Simulation summary

Within SevenNet-0+D3(BJ) (machine-learned potential), InGa4P2As3 in No. 160 is found to have an E_f of -0.29 eV per atom.

Within PET-OMAD-S (machine-learned potential), TaNbN2 in No. 187 is found to have an E_f of -1.32 eV per atom.

Within TPSS, PbSbAsO6 in P312 (remark: doubtful: it includes the strain energy of another functional's geometry) is found to have an E_f of -1.39 eV per atom.

Within r2SCAN meta-GGA, GaAl4As5 in No. 8 is found to have an E_f of -0.60 eV per atom.

YAgF4 in No. 166 was studied in SevenNet-l3i5 (machine-learned potential), where its E_f equals -3.08 eV per atom.

Within r2SCAN meta-GGA, B20 PtAl (remark: doubtful: it includes the strain energy of another functional's geometry) is found to have an E_f of -1.12 eV per atom. As measured, it has a formation enthalpy of -199.9 kJ/mol (quoted from the de Boer and Pretorius compilations).

An isolated sheet of Al2SeS in No. 160 (1-layer) was studied in PBEsol+D3, where its E_f equals -0.73 eV per atom.

Within DFT (PBEsol), Sr2CeSnO6 in No. 123 is found to have an E_f of -2.67 eV per atom.